Computed values

| crystal | space group | system | experimental value | method | calculated band gap [eV] |
|---|---|---|---|---|---|
| Fe-Co-Pt-Ni compound FeCo₃Pt₂Ni₂ | P4̄m2 | P = 4 GPa | - | HISS | 0.00 |
| W-Rh compound W₇Rh₆ | R3̄m | in the Hf₇Rh₆ lattice | - | DFT-r2SCAN | 0.00 |
| Cd3HgTe4 | Fmm2 | -0.75% uniaxial strain along [110] | Cd0.75Hg0.25Te (alloy, F-43m): optical gap = 1.15 eV (film, electrodeposited as x = 0.72, annealed at 300 C with Hg loss, optical absorption) | GW (G0W0 from r2SCAN) | 1.12 |
| Co-Cu-Al compound CoCu₆Al₇ | P2/m | - | - | DFT-HSE06 | 0.00 |
| In₂O₃ (indium oxide) | Cmcm | - | In2O3 (bixbyite): optical gap = 3.7 eV (onset of strong direct absorption, not the fundamental gap, optical absorption) | DFT-HSE06 | 1.89 |
| Hg₂Cd₃Se₅ (mercury cadmium selenide) | R3m | in the Hg₂Zn₃Se₅ lattice | - | DFT-r2SCAN | 0.31 |
| HgZn4S3Se2 | Imm2 | -1.2% biaxial strain in the (100) plane | - | DFT-r2SCAN | 1.46 |
| Hg₄SSeTe₂ | I4̄ | - | - | DFT-HSE06 | 0.00 |
| HfTaSe₄ (hafnium tantalum selenide) | P3̄m1 | +1.5% equibiaxial strain in (0001), other strain components zero | - | r2SCAN+D3(BJ) | 0.00 |
| MgCN₂ | R3̄m | uniaxial ε_[0001] = -3%, ε⊥ = 0 | - | B3LYP | 5.76 |
| NiCd6 | R-3m | on the lattice of NiAg6 | - | DFT-r2SCAN | 0.00 |
| Rb₂TeO₂F₄ | I4/m | uniaxial [100] strain of -0.75% | - | DD-r2SCANH | 8.72 |
| Cd8SeTe7 | Pmm2 | - | - | HISS | 1.76 |
| Sr-Ca-Cu-Al compound SrCaCu₂Al₆ | Amm2 | - | - | DFT-PBEsol | 0.00 |
| WCl₆ (tungsten chloride) | P3̄1m | in the TcCl₆ lattice | - | DFT (LDA) | 1.51 |
| MoAsF6 | R-3 | - | - | MGGAC | 2.71 |
| W₂SO₅ | P4mm | [001], [110] shear strain component = +3.6% | - | WC | 0.33 |
| Ba4AgAu2Bi | R3m | R3m order with 50% unlike pairs | - | DFT-HSE06 | 0.00 |
| W₃MoS₈ (tungsten molybdenum sulfide) | Imm2 | P = 8 GPa | Mo0.25W0.75S2 (alloy, P63/mmc): band gap = 2.27 eV (1 layer, 300 K, scanning tunnelling spectroscopy) | optB86b-vdW | 0.55 |
| Ge₃Si₃N₈ | R3 | uniaxial [0001] strain of +1.5% | - | DFT-HSE06 | 4.63 |
| PbSO3 | P21/m | - | - | HSE06@PBE | 4.36 |
| Hf₃Co₆B₃Si₂Ge | Fmm2 | - | - | LDA+SOC | 0.00 |
| MnFe₅GeGa | Amm2 | uniaxial [010] strain of +1% | - | PBEsol+DMFT | 0.00 |
| In5As3S3 | Pmm2 | +3.6% biaxial strain in the (010) plane, other dimensions held | - | DFT-r2SCAN | 0.58 |